r2SCAN run on Ag3Zn5Al3 (space group R3m) finished: volume = 15.5 Å³ per atom
r2SCAN run on ScPt2Pb (space group P63/mmc) finished: volume = 19.5 Å³ per atom
r2SCAN run on tetragonal Sr2GaTaO6 (space group No. 87) finished: volume = 12.3 Å³ per atom; vs experimental value: volume 12.27 Å³/atom (298 K, diffraction)
r2SCAN run on monoclinic LiSc2O3 (space group No. 12) finished: volume = 10.3 Å³ per atom
rev-vdW-DF2 run on monoclinic BS (space group No. 12) finished: volume = 14.1 Å³ per atom
r2SCAN run on orthorhombic BaPbSi (space group No. 31) finished: volume = 34.4 Å³ per atom
HSEsol run on AgNiCoO4 (space group P21) finished: volume = 11.2 Å³ per atom
r2SCAN run on tetragonal Fe3Ni2 (space group No. 139) finished: volume = 11.3 Å³ per atom